First-principles data

VTa₇Ga₈F₄₈ (space group #1) / DFT-r2SCAN / energy of formation -3.01 eV per atom
TiBi₂O₅ (space group #36) / r2SCAN+rVV10 / energy of formation -2.12 eV per atom
IrIn₂₄Si₂₃O₇₂ (space group #5) / DFT-r2SCAN / energy of formation -2.31 eV per atom
magnesium niobate (space group #14) / DFT-r2SCAN / energy of formation -2.96 eV per atom [observed: MgNb2O6 (Pbcn): formation enthalpy -2576 kJ/mol (powder, DSC heat of reaction of MgO with Nb2O5)]
SnAuCu (space group #216) / DFT-r2SCAN / energy of formation -0.02 eV per atom
Ti2PbC (space group P63/mmc), no spin / DFT-r2SCAN / energy of formation -0.68 eV per atom
SrLiN (space group #131) / DFT-r2SCAN / energy of formation -0.61 eV per atom
CuLaSb₂ (space group #129) / r2SCAN+rVV10 / energy of formation -0.84 eV per atom
Mo₄W₄V₃ (space group #12) / DFT-r2SCAN / energy of formation -0.09 eV per atom
Pt2Cd (space group Fd-3m) / r2SCAN+rVV10 / energy of formation -0.20 eV per atom
Mo₈Ti₂₄C₂₄O (space group #6), no spin / DFT-r2SCAN / energy of formation -0.84 eV per atom
ZrZn₈Cu₁₆Si₇S₃₂ (space group #8) / r2SCANh / energy of formation -0.76 eV per atom
CuZn2GaTe4 (space group I-42m) / DFT-HSE06 / energy of formation -0.52 eV per atom
Co₁₇FeNd₂Si₈ (space group #69) / DFT-r2SCAN / energy of formation -0.38 eV per atom
TiSc₂N₃ (space group #164) / r2SCAN+rVV10 / energy of formation -2.18 eV per atom
Ga₄Mg₂Ca (space group #139) / DFT-r2SCAN / energy of formation -0.26 eV per atom
NbGa₁₆Bi₇S₃₂ (space group #79) / r2SCANh / energy of formation -0.73 eV per atom
PtBa₈O₂ (space group #12) / DFT-r2SCAN / energy of formation -1.21 eV per atom
barium pentatitanate (space group #14) / DFT-HSE06 / energy of formation -3.23 eV per atom
In₅CuS₈ thiospinel / DFT-r2SCAN / energy of formation -0.74 eV per atom
PbSrO₂ (space group #15) / DFT-r2SCAN / energy of formation -2.08 eV per atom
Pd₃Ca₂ (space group #64) / DFT-r2SCAN / energy of formation -0.69 eV per atom
Pr₄Te₃Se (space group #166) / DFT-r2SCAN / energy of formation -1.79 eV per atom
MnIn31P32 (space group P-43m) / DFT-r2SCAN / energy of formation -0.37 eV per atom
In₄AgSr (space group #63) / r2SCAN+rVV10 / energy of formation -0.35 eV per atom
magnesium orthosilicate (space group #148) / DFT-HSE06 / energy of formation -2.91 eV per atom [observed: Mg2SiO4 (forsterite, Pnma): formation enthalpy -2170 kJ/mol, or -3.2135 eV/atom (298 K, HF solution calorimetry)]
VUC₂ (space group #62) / DFT-r2SCAN / energy of formation -0.48 eV per atom
Lu2Be2SiO7 (space group P-421m) / r2SCAN+rVV10 / energy of formation -3.46 eV per atom
AlTm₂Si₂ (space group #71) / DFT-r2SCAN / energy of formation -0.77 eV per atom
Bi₈Ni₈YPr₇ (space group #216) / DFT-HSE06 / energy of formation -0.82 eV per atom
Pd6Au3Pb (space group P21/m) / DFT-r2SCAN / energy of formation -0.16 eV per atom
Sn₈Zn₇CdAs₁₆ (space group #82) / HSEsol / energy of formation -0.24 eV per atom